crystal & symmetry & functional & volume [Å³ per atom] & experiment \\
\hline
B8Na2O13 & P2_1/c, #14 & r2SCAN0 & 10 & volume 10.60 Å³/atom (diffraction) \\
GeMnP2 & I-42d, #122 & r2SCAN+rVV10 & 20 & - \\